DFT results

C₂H₇N₃O₂ (space group P1̄, #2)
functional: HSE06+D3
lattice constant a: 4.266 Å
lattice constant b: 6.253 Å
lattice constant c: 8.490 Å
density: 1.606 g/cm³
mean distance to the nearest neighbour: 1.125 Å
shortest distance from N to its first shell of neighbours: 1.029 Å
experiment: a = 4.345, b = 6.295, c = 8.543 Å (single crystal, 293 K, single-crystal X-ray diffraction, on the paper's own axes)

Ru9Ni (space group P-6m2), -3.6% biaxial strain in the (0001) plane
functional: r²SCAN
lattice constant a: 2.602 Å
lattice constant c: 21.54 Å
density: 12.73 g/cm³
mean distance to the nearest neighbour: 2.593 Å
shortest distance from Ni to its first shell of neighbours: 2.571 Å
longest distance from Ni to its first shell of neighbours: 2.602 Å